{"compound": "Hf2NbMo3", "space_group": "R-3m", "method": "r²SCAN", "lattice constant a [Å]": 5.351, "lattice constant c [Å]": 13.33, "density [g/cm³]": 11.12, "mean distance to the nearest neighbour [Å]": 2.836}
{"compound": "Co6NiTa2V2", "space_group": "P3m1", "system": "-1.5% biaxial strain in the (0001) plane", "method": "r²SCAN", "lattice constant a [Å]": 3.917, "lattice constant c [Å]": 9.953, "density [g/cm³]": 11.00, "mean distance to the nearest neighbour [Å]": 2.358, "shortest distance from Co to its first shell of neighbours [Å]": 2.262, "longest distance from Co to its first shell of neighbours [Å]": 2.817}
{"compound": "PtPd", "space_group": "Pmmn", "method": "GGA-PBEsol", "lattice constant a [Å]": 2.748, "lattice constant b [Å]": 3.893, "lattice constant c [Å]": 5.509, "density [g/cm³]": 16.99, "mean distance to the nearest neighbour [Å]": 2.748}
{"compound": "Cd6MgZnS6Se2", "space_group": "Fmm2", "system": "+1.2% (010) biaxial strain", "method": "r²SCAN", "lattice constant a [Å]": 8.376, "lattice constant b [Å]": 8.182, "lattice constant c [Å]": 23.70, "density [g/cm³]": 4.558, "mean distance to the nearest neighbour [Å]": 2.506, "shortest distance from Zn to its first shell of neighbours [Å]": 2.370}
{"compound": "Ag12In3Au", "space_group": "Im-3m", "method": "r²SCAN", "lattice constant a [Å]": 8.336, "density [g/cm³]": 10.53, "mean distance to the nearest neighbour [Å]": 2.934}
{"compound": "scrutinyite (PbO2)", "method": "r²SCAN", "lattice constant a [Å]": 5.057, "lattice constant b [Å]": 5.957, "lattice constant c [Å]": 5.489, "density [g/cm³]": 9.609, "mean distance to the nearest neighbour [Å]": 2.140, "observed": "a = 4.947, b = 5.951, c = 5.497 Å (diffraction, on the paper's own axes), density 9.8 g/cm³ (α, columbite, X-ray density)"}
{"compound": "AsOFCl2", "space_group": "P21/c", "method": "r²SCAN+D3(BJ)", "lattice constant a [Å]": 9.537, "lattice constant b [Å]": 5.648, "lattice constant c [Å]": 9.280, "density [g/cm³]": 2.696, "mean distance to the nearest neighbour [Å]": 1.831, "β of the conventional cell [°]": 117.0}
{"compound": "Nb4Ir3Pt", "space_group": "P2/m", "system": "under 5 GPa", "method": "r²SCAN", "lattice constant a [Å]": 4.827, "lattice constant b [Å]": 2.827, "lattice constant c [Å]": 9.342, "density [g/cm³]": 15.18, "mean distance to the nearest neighbour [Å]": 2.778, "shortest distance from Pt to its first shell of neighbours [Å]": 2.797}
{"compound": "HfWTi2Si4", "space_group": "Pmm2", "system": "at 6 GPa", "method": "r²SCAN", "lattice constant a [Å]": 3.021, "lattice constant b [Å]": 8.145, "lattice constant c [Å]": 4.839, "density [g/cm³]": 7.955, "mean distance to the nearest neighbour [Å]": 2.600, "shortest distance from Ti to its first shell of neighbours [Å]": 2.566}
{"compound": "Ba2Bi2O7", "space_group": "C2/m", "system": "-3.6% biaxial strain in the (010) plane", "method": "r²SCAN", "lattice constant a [Å]": 7.076, "lattice constant b [Å]": 11.94, "lattice constant c [Å]": 5.639, "density [g/cm³]": 5.766, "mean distance to the nearest neighbour [Å]": 2.112, "shortest distance from Ba to its first shell of neighbours [Å]": 2.576}
{"compound": "Ti3Co5Al2", "space_group": "P4/mmm", "system": "+1.2% (001) biaxial strain", "method": "GGA-PBEsol", "lattice constant a [Å]": 2.943, "lattice constant c [Å]": 14.20, "density [g/cm³]": 6.647, "mean distance to the nearest neighbour [Å]": 2.511, "shortest distance from Ti to its first shell of neighbours [Å]": 2.501, "longest distance from Ti to its first shell of neighbours [Å]": 2.977}
{"compound": "HfZrGa2", "space_group": "I-4m2", "method": "r²SCAN", "remark": "doubtful: the cell may not be fully relaxed", "lattice constant a [Å]": 3.846, "lattice constant c [Å]": 20.25, "density [g/cm³]": 9.071}
{"compound": "CaFe2Si2", "space_group": "I4/mmm", "system": "[001] axis strained uniaxially by -3%", "method": "GGA-PBEsol", "lattice constant a [Å]": 3.941, "lattice constant c [Å]": 9.552, "density [g/cm³]": 4.654, "mean distance to the nearest neighbour [Å]": 2.413, "shortest distance from Fe to its first shell of neighbours [Å]": 2.247, "longest distance from Fe to its first shell of neighbours [Å]": 2.247, "observed": "unstrained CaFe2Si2 (I4/mmm): a = 3.939 Å (powder X-ray diffraction)"}
{"compound": "MoRh3Al2", "space_group": "P4/mmm", "system": "[001] axis strained uniaxially by -1.5%", "method": "r²SCAN", "lattice constant a [Å]": 2.881, "lattice constant c [Å]": 9.790, "density [g/cm³]": 9.373, "mean distance to the nearest neighbour [Å]": 2.576, "shortest distance from Mo to its first shell of neighbours [Å]": 2.749, "longest distance from Mo to its first shell of neighbours [Å]": 2.881}
{"compound": "TaNb2BiO10", "space_group": "Cm", "system": "under 8 GPa", "method": "GGA-PBEsol", "lattice constant a [Å]": 7.566, "lattice constant b [Å]": 7.359, "lattice constant c [Å]": 7.355, "density [g/cm³]": 6.973, "mean distance to the nearest neighbour [Å]": 1.914, "mean distance from the Bi site to its 6 nearest neighbours [Å]": 2.074}
{"compound": "MoNi5Al4", "space_group": "P4/mmm", "system": "+1.5% (001) biaxial strain", "method": "r²SCAN", "lattice constant a [Å]": 2.826, "lattice constant c [Å]": 15.07, "density [g/cm³]": 6.859, "mean distance to the nearest neighbour [Å]": 2.482, "shortest distance from Ni to its first shell of neighbours [Å]": 2.455, "longest distance from Ni to its first shell of neighbours [Å]": 2.911}
{"compound": "Mg2TeO5", "space_group": "C2/c", "method": "r²SCAN", "lattice constant a [Å]": 10.34, "lattice constant b [Å]": 5.144, "lattice constant c [Å]": 7.167, "density [g/cm³]": 4.827, "mean distance to the nearest neighbour [Å]": 1.923, "β of the conventional cell [°]": 112.3}
{"compound": "Hf4BC3", "space_group": "Pm-3m", "system": "[111] axis strained uniaxially by +0.8%", "method": "r²SCAN", "lattice constant a [Å]": 4.683, "density [g/cm³]": 12.30, "mean distance to the nearest neighbour [Å]": 2.341, "shortest distance from Hf to its first shell of neighbours [Å]": 2.341, "longest distance from Hf to its first shell of neighbours [Å]": 2.341, "mean transverse strain [%]": -0.176}
{"compound": "Sc3O", "space_group": "P6_322", "method": "r²SCAN", "lattice constant a [Å]": 5.649, "lattice constant c [Å]": 5.213, "density [g/cm³]": 3.477, "mean distance to the nearest neighbour [Å]": 2.251, "shortest distance from O to its first shell of neighbours [Å]": 2.251, "longest distance from O to its first shell of neighbours [Å]": 2.251}
{"compound": "ordered Zr0.75Ti0.25Se2", "space_group": "Cmmm", "method": "HSE", "lattice constant a [Å]": 8.977, "lattice constant b [Å]": 9.031, "lattice constant c [Å]": 7.548, "density [g/cm³]": 5.174, "mean distance to the nearest neighbour [Å]": 2.570, "shortest distance from Ti to its first shell of neighbours [Å]": 2.497}
{"compound": "GeSn2Se2Te", "space_group": "Fmm2", "method": "GGA-PBEsol", "lattice constant a [Å]": 5.930, "lattice constant b [Å]": 17.84, "lattice constant c [Å]": 5.942, "density [g/cm³]": 6.292, "mean distance to the nearest neighbour [Å]": 2.850}
{"compound": "IrCo6Ni5", "space_group": "Cmmm", "method": "r²SCAN", "lattice constant a [Å]": 3.565, "lattice constant b [Å]": 10.28, "lattice constant c [Å]": 7.234, "density [g/cm³]": 10.52, "mean distance to the nearest neighbour [Å]": 2.449, "shortest distance from Ir to its first shell of neighbours [Å]": 2.507}
{"compound": "Al2GaPAs2", "space_group": "Imm2", "method": "GGA-PBEsol", "lattice constant a [Å]": 3.961, "lattice constant b [Å]": 11.88, "lattice constant c [Å]": 5.601, "density [g/cm³]": 3.836, "mean distance to the nearest neighbour [Å]": 2.397, "shortest distance from Al to its first shell of neighbours [Å]": 2.369}
{"compound": "BaPd2S4", "space_group": "P2_1/m", "method": "r²SCAN", "lattice constant a [Å]": 6.750, "lattice constant b [Å]": 6.817, "lattice constant c [Å]": 7.264, "density [g/cm³]": 5.061, "mean distance to the nearest neighbour [Å]": 2.381, "β of the conventional cell [°]": 110.1}